Computed values

When wurtzite zinc monoselenide (+3% strain along [1-100], no Poisson relaxation) is calculated with HSEsol, the calculated smallest direct gap is 2.150 eV. As measured, unstrained ZnSe (wurtzite, P63mc) has a band gap of 2.8 eV (300 K, direct).

We ran hybrid DFT (HSE06) on orthorhombic RbNaH2I4 in I222, No. 23 and found that its calculated smallest direct gap is 4.579 eV, its hole mass (harmonic mean over directions) is 0.869 m_e, its shear modulus (Hill average) is 2.74 GPa, its Young's modulus (Hill average) is 7.28 GPa, its Poisson's ratio (Hill average) is 0.329 and its longitudinal speed of sound in a polycrystal is 1.775 km/s.

We ran DFT (r2SCAN) on tetragonal HgZnSi2P4 in I-4, No. 82 and found that its calculated smallest direct gap is 1.846 eV.

We ran evGW@r2SCAN on ScTaO4 in I41/a and found that its calculated smallest direct gap is 6.624 eV.

When rhombohedral Ga2Al2BAs5 in R3m, No. 160 ((10-10) in-plane biaxial strain of +1%) is calculated with r2SCAN50, the calculated smallest direct gap is 3.006 eV, the energy relative to the unstrained cell is 2.559 meV/atom and the mean in-plane stress, positive in tension is 1.976 GPa.

When trigonal BaHfV2O8 in P-3m1, No. 164 ((10-10) in-plane biaxial strain of -1%) is calculated with hybrid DFT (HSE06), the calculated smallest direct gap is 4.576 eV.

We ran DFT (r2SCAN) on Ba2PdH4 in I4/mmm and found that its calculated smallest direct gap is 1.934 eV.

When rhombohedral In3Al4P3As4 in R3m, No. 160 is calculated with HSE12s, the calculated smallest direct gap is 1.705 eV.

When tetragonal SiO2 (silicon(IV) oxide) in I4/m, No. 87 is calculated with DSH, the calculated smallest direct gap is 10.94 eV. When SiO2 (P42/mnm) is measured, the optical gap is 8.75 eV (single crystal, 290 K, optical absorption threshold).

When Sn2Cd2SSe3 in R3m is calculated with hybrid DFT (HSE06), the calculated smallest direct gap is 0.622 eV.

When GeSi5C2 in Pmm2 (+1.2% uniaxial strain along [100]) is calculated with HISS (remark: doubtful), the calculated smallest direct gap is 0.686 eV.

When monoclinic BaSrY2Se6 in Cm, No. 8 is calculated with hybrid DFT (HSE06), the calculated smallest direct gap is 3.035 eV.

We ran hybrid DFT (HSE06) on tetragonal ordered Na0.5Li1.5Se in P-4m2, No. 115 and found that its calculated smallest direct gap is 3.925 eV and its hole mass (harmonic mean over directions) is 0.676 m_e.

When InGaAlN3 in P3m1 is calculated with hybrid DFT (HSE06), the calculated smallest direct gap is 1.976 eV.

We ran DFT (r2SCAN) on Zr3N4 in R-3m (+0.8% biaxial strain in the (0001) plane) and found that its calculated smallest direct gap is 1.426 eV. As measured, unstrained Zr3N4 (cubic (c-Zr3N4), I-43d) has a band gap of 1.6 eV.

We ran HISS on Ga3Al2P2Sb3 in R3m and found that its calculated smallest direct gap is 1.163 eV.

We ran mBJ on trigonal RbPbSbCl6 in P312, No. 149 (at p = 1 GPa) and found that its calculated smallest direct gap is 3.864 eV.

When cubic Sr2TiGeO6 in Fm-3m, No. 225 is calculated with hybrid DFT (HSE06), the calculated smallest direct gap is 4.461 eV.

We ran DD-r2SCANH on orthorhombic ScIn2N3 in Cmc21, No. 36 and found that its calculated smallest direct gap is 2.163 eV.

We ran DD-PBE0+SOC on LiLa2O3H in Immm and found that its calculated smallest direct gap is 4.290 eV.

When rhombohedral Zn3S2Se in R3m, No. 160 ((0001) in-plane biaxial strain of +3%) is calculated with hybrid DFT (HSE06), the calculated smallest direct gap is 2.722 eV.

We ran DFT (LDA) on orthorhombic InGaS3 in Cmc21, No. 36 (-3% strain along [100], no Poisson relaxation) and found that its calculated smallest direct gap is 1.766 eV. Experimentally, unstrained InGaS3 (P61) has a band gap of 2.73 eV (imaging spectroscopic ellipsometry).

When Sr3BiBr3 in Pm-3m is calculated with DFT (r2SCAN), the calculated smallest direct gap is 1.877 eV.

We ran M11-L on rhombohedral ordered Mg0.4Cd0.6Se in R-3m, No. 166 and found that its calculated smallest direct gap is 1.989 eV.

When reidite-type hafnium(IV) silicate ((110) plane strained biaxially by +2.4%, remaining dimensions unchanged) is calculated with GLLB-SC, the calculated smallest direct gap is 7.932 eV.

We ran hybrid DFT (HSE06) on rhombohedral AlBP2 in R3m, No. 160 (ε_[0001] = +1%, uniaxial) and found that its calculated smallest direct gap is 2.429 eV.

When anti-Ruddlesden–Popper Ca4Bi2O is calculated with DFT-PBEsol, the calculated smallest direct gap is 1.032 eV.

We ran DD-r2SCANH on tetragonal Mg2GeSiSb4 in I-4, No. 82 and found that its calculated smallest direct gap is 1.316 eV.

We ran M08-SO on B2NP in I-42d (at 6 GPa) and found that its calculated smallest direct gap is 5.856 eV.

When cubic AlN (aluminium nitride) in F-43m, No. 216 (+2.25% shear deformation between [110] and [001]) is calculated with DD-r2SCANH, the calculated smallest direct gap is 6.373 eV. Experiment gives AlN (F-43m) a smallest direct gap of 5.93 eV (film, spectroscopic ellipsometry).

We ran hybrid DFT (HSE06) on trigonal MgCd3Hg2S6 in P3m1, No. 156 and found that its calculated smallest direct gap is 1.344 eV.

When cubic Ba2AlTaO6 (barium aluminum tantalate) in Fm-3m, No. 225 is calculated with hybrid DFT (HSE06), the calculated smallest direct gap is 5.146 eV.